Computed values

orthorhombic SnCu2La2 in Immm by PET-OMat-S (machine-learned potential) (remark: without LO-TO splitting) → highest zone-center phonon frequency 170 cm-1
cubic GaOsMoLi in F-43m, constrained to the LiMoOsAl lattice by r²SCAN (remark: without LO-TO splitting) → highest zone-center phonon frequency 442 cm-1
rhombohedral GeSi7C2 in R3m by GGA-PBEsol → density of states within about 0.2 eV of the Fermi level 0.110 states/eV per atom
double perovskite Sr2AlTaO6 in Fm-3m, +2.4% uniaxial strain along [001] by BEEF-vdW → energy relative to the unstrained cell 4.127 meV/atom, uniaxial stress, positive in tension 4.496 GPa
Na2TeBr4I2 in C2/m by DFT-LDA → calculated smallest direct gap 1.544 eV
BaScAgTe2Se in Cmcm by GGA-PBEsol (remark: doubtful) → mean electronic relative permittivity 10.84, long-wavelength refractive index (mean over directions) 3.293
rhombohedral Al3CuNbTa in R3m by GGA-PBEsol → elastic constant C44 122.9 GPa, Poisson's ratio (Hill average) 0.201, longitudinal speed of sound in a polycrystal 6.523 km/s, transverse speed of sound in a polycrystal 3.990 km/s, elastic Debye temperature 534.3 K
BaSrLuBiO6 in F-43m by OFR2 (remark: doubtful: the cell and its end members may not have kept one structure) → energy of mixing from Ba2LuBiO6 and Sr2LuBiO6 in the Fm-3m structure 1.967 meV/atom
trigonal ZnBa2F6 in P-3m1 by GGA-PBEsol → elastic constant C33 122.9 GPa, elastic constant C44 36.59 GPa, Poisson's ratio (Hill average) 0.312, longitudinal speed of sound in a polycrystal 4.580 km/s, transverse speed of sound in a polycrystal 2.395 km/s, elastic Debye temperature 329.1 K
hexagonal Pd3NaB in P6/mmm by GGA-PBEsol → formation energy -0.30 eV/atom
chalcopyrite magnesium silicon nitride in I-42d, (001) in-plane biaxial strain of +3%, no out-of-plane cell relaxation by DD-RSH-CAM → calculated smallest direct gap 5.811 eV; vs experiment: MgSiN2 (Pna21): smallest direct gap 6.35 eV (film, optical transmittance)
3R-molybdenum diselenide, uniaxially strained by +1.5% along [11-20], zero transverse strain by GFN1-xTB (tight binding) (remark: without LO-TO splitting) → highest zone-center phonon frequency 287 cm-1; vs experiment: MoSe2 (monolayer, P63/mmc): highest zone-centre phonon 355.1 cm⁻¹ (monolayer, 4 K, near-resonant Raman)
hexagonal bismuth selenobromide in P63mc by PET-MAD-S 1.6+D3(BJ) (machine-learned potential) → volume 31.4 Å³/atom
trigonal AsNO in P32 by HSE06+BSE → binding energy of the lowest direct exciton 0.532 eV, energy of the lowest bright exciton 3.641 eV, refractive index at 589 nm with excitons 2.143
rhombohedral ZnFe2Y in R3m by PET-OMat-S (machine-learned potential) → bulk modulus 78 GPa
HfV3P2 in I4mm, -0.75% biaxial strain in the (110) plane by PET-OMAD-S (machine-learned potential) (remark: without LO-TO splitting) → highest zone-center phonon frequency 428 cm-1
rhombohedral Al3AuZr2 in R-3m by GGA-PBEsol → lowest optical phonon at the zone centre (negative if imaginary) 93.66 cm⁻¹, resistivity from phonons at 300 K (in the basal plane) 52.11 μΩ cm, resistivity from phonons at 300 K (along c) 42.48 μΩ cm, electron-phonon coupling constant λ 0.254, electrons' mean free path at 300 K 5.063 nm
CuC4N2H4Cl2 in C2/m by PBEsol+DMFT → largest lasting moment of a d shell in the paramagnet 0.743 μB, largest instantaneous moment of a d shell 0.879 μB
tetragonal Cd2SeTe in I-42d, at 0.5 GPa by RS-DDH → calculated smallest direct gap 1.446 eV
tetragonal Mo5W2Ta in I4/mmm by optB88-vdW → density of states within about 0.2 eV of the Fermi level 0.516 states/eV per atom
monoclinic Sn2TiSe6 in C2/m, -3.6% strain applied along the [010] axis by MN15-L (remark: doubtful: so small a gap may close between the k-points) → calculated band gap 0.04 eV
tetragonal BaSiCl5F in I4mm by r²SCAN (remark: doubtful) → hole mass (harmonic mean over directions) 2.655 m_e
tetragonal gallium phosphide in P42/mnm by PET-OMAD-S (machine-learned potential) → elastic constant C44 36.77 GPa, Poisson's ratio (Hill average) 0.296, Vickers hardness (empirical estimate) 5.255 GPa, longitudinal speed of sound in a polycrystal 5.511 km/s, transverse speed of sound in a polycrystal 2.969 km/s, elastic Debye temperature 356.7 K; vs experiment: GaP (F-43m): Poisson's ratio 0.244 (isotropic average of measured elastic constants), Knoop hardness 9.45 GPa (25 g load, varies by ±1550 MPa with indenter orientation), longitudinal speed of sound 6.33 km/s, transverse speed of sound 3.75 km/s, Debye temperature 446 K (300 K)
orthorhombic AlGaN2 in Pmmn, -3% equibiaxial strain in (100) by TASK → calculated smallest direct gap 3.940 eV
trigonal thallium aluminum molybdate in P-3m1 by GGA-PBEsol (remark: doubtful: two programs disagree under PBEsol) → birefringence (extraordinary less ordinary index) -0.065
triclinic GaHg2CuTeS3 in P1 by PET-OMat-S (machine-learned potential) → volume 24.9 Å³/atom
ilmenite-type magnesium metagermanate in R-3, +0.5% strain applied along the [0001] axis by PET-OMat-S (machine-learned potential) → volume 10.1 Å³/atom; vs experiment: unstrained MgGeO3 (R-3): volume 9.67 Å³/atom (diffraction)
IrPdCuAl in F-43m, -0.5% uniaxial strain along [110] by HSE → volume 13.3 Å³/atom
trigonal Be2LiKSb2 in P-3m1 by MS0 → volume 22.3 Å³/atom
orthorhombic Ni5Ir in Cmmm, -0.75% equibiaxial strain in (010) by r²SCAN → volume 11.2 Å³/atom
In3AlP3Sb in R3m, +2.25% shear strain between [0001] and [11-20] by HSE → calculated smallest direct gap 0.159 eV
monoclinic Nb3SeS8 in C2/m by HSE06+D3(BJ) → density of states within about 0.4 eV of the Fermi level 0.344 states/eV per atom